DFT results

When 2H-YCuO2 (biaxially strained by -1.5% in the (0001) plane) is calculated with PBEsol, the energy at which optical absorption first reaches 10 per micrometre is 2.884 eV, the reflectance at 589 nm is 18.86 %, the real part of the complex refractive index at 589 nm is 2.535, the imaginary part of the refractive index at 589 nm is 0.000, the real part of the complex refractive index at 193 nm is 1.801 and the imaginary part of the refractive index at 193 nm is 0.727.

We ran MACE-MPA-0 (machine-learned potential) on Pt5Cu3 (space group R-3m) and found that its second-order elastic constant C44 is 59.79 GPa, its Poisson's ratio (Hill) is 0.346, its polycrystalline longitudinal elastic wave velocity v_l is 4.306 km s⁻¹, its polycrystalline transverse sound velocity is 2.091 km s⁻¹ and its θ_D^el is 287.7 K.

Measurements on CuH (P63mc) find a volume of 8.36 Å³/atom (diffraction). We ran optB88-vdW on wurtzite CuH and found that its V/N is 8 Å³/atom.

When Nb2WCo5 (space group Imm2) (on the lattice of Nb2WMo5) is calculated with r2SCAN+rVV10, the density of states N(E) averaged over approximately E_F ± 0.2 eV is 1.040 states/eV per atom, the DOS spin polarization near E_F is -16.57 % and the maximum spin magnetic moment on a single atom is 2.103 μB.

We ran rev-vdW-DF2 on AuGaSTe (space group P3m1, No. 156) and found that its V/N is 26 Å³/atom.

When ordered In0.5Sc0.5N (space group P-3m1, No. 164) is calculated with r2SCAN+rVV10, the computed direct band gap is 1.415 eV.

We ran LAK on In2AlP2As (space group P3m1) (+1.6% biaxial strain in the (0001) plane, other dimensions held) and found that its m_e* is 0.13 m_e.

When AgGaS2 (space group I-42d, No. 122) (in the unit cell of AgGaSe2) is calculated with r2SCAN, the average nearest-neighbor distance ⟨d_NN⟩ is 2.457 Å and the ⟨d⟩ from the S site to its 4 NNs is 2.542 Å.

When TaB2 (P6/mmm) is measured, the band gap is 0 eV (metallic, no gap). When AlB2-type TaB2 (space group P6/mmm, No. 191) is calculated with r2SCAN-L, the computed VBM–CBM gap is 0.0 eV.

When CoPt2Pd2 (space group I4/mmm) (at 15 GPa) is calculated with LAK, the computed VBM–CBM gap is 0.0 eV.

We ran PBEsol on GeSnC (space group F222, No. 22) and found that its relative energy vs. I41md ordering is 7.515 meV/atom.

We ran PET-MAD-S 1.6+D3(BJ) (machine-learned potential) on In2Al5P6As (space group R3m, No. 160) and found that its V/N is 22 Å³/atom.

When CrPt2Al4 (space group R-3m, No. 166) is calculated with MACE-MPA-0 (machine-learned potential), the second-order elastic constant C44 is 73.31 GPa, the Poisson's ratio (Hill) is 0.277, the polycrystalline longitudinal elastic wave velocity v_l is 5.533 km s⁻¹, the polycrystalline transverse sound velocity is 3.073 km s⁻¹ and the θ_D^el is 409.1 K.

When K2HgSiSe4 (space group I-42m, No. 121) (in the unit cell of K2HgGeSe4) is calculated with PBEsol, the θ_D^el is 165.6 K.

We ran WC on Li2GeTe3 (space group Cm, No. 8) (Cm atomic arrangement) (remark: doubtful: it includes the strain energy of another functional's geometry) and found that its ΔE_f is -0.4 eV atom⁻¹.

When C10H8I2N2Pt (space group C2/c, No. 15) (at a pressure of 4 GPa) is calculated with optB88-vdW, the computed VBM–CBM gap is 1.3 eV.

When Mo3SSe5 (space group Cm, No. 8) (biaxially strained by +1.5% in the (001) plane) is calculated with GFN1-xTB (tight binding) (remark: doubtful), the m_e* is 0.83 m_e.

When ordered Cd0.6Hg0.4S0.6Te0.4 (space group I-4m2, No. 119) (+1.2% uniaxial strain parallel to [001]) is calculated with Stillinger-Weber (force field), the energy relative to the unstrained structure is 0.629 meV/atom and the axial stress under uniaxial loading (tensile positive) is 0.592 GPa.

When TiTaWCo (space group F-43m) is calculated with EAM (force field), the lowest ω_opt(Γ) (< 0 if imaginary) is 146.8 cm^-1.

We ran PET-OMat-S+D3(BJ) (machine-learned potential) on Na2H11PO8 (space group Pmn2_1, No. 31) (-1.5% uniaxial strain parallel to [100]) and found that its lowest ω_opt(Γ) (< 0 if imaginary) is 59.05 cm^-1.

When Ba2ScSe4 (space group I4/mmm) is calculated with PBEsol, the ΔE_f is -1.7 eV atom⁻¹.

When Ba3SnBr2 (space group Immm, No. 71) is calculated with PET-OMat-S (machine-learned potential) (remark: without LO-TO splitting), the highest-frequency Γ mode without LO–TO splitting is 107 cm^-1.

In the lab, YbNi2Ge2 (I4/mmm) shows a band gap of 0 eV (a metal, no gap). We ran r2SCAN+rVV10 on YbNi2Ge2 (space group I4/mmm, No. 139) (remark: 4f levels left out) and found that its computed VBM–CBM gap is 0.0 eV.

When Ta5Sn (space group Cmmm, No. 65) is calculated with PET-MAD-S 1.6 (machine-learned potential), the Voigt–Reuss–Hill shear modulus is 45.65 GPa, the VRH Young's modulus is 125.1 GPa, the Poisson's ratio (Hill) is 0.370, the polycrystalline longitudinal elastic wave velocity v_l is 3.791 km s⁻¹, the polycrystalline transverse sound velocity is 1.721 km s⁻¹ and the θ_D^el is 218.9 K.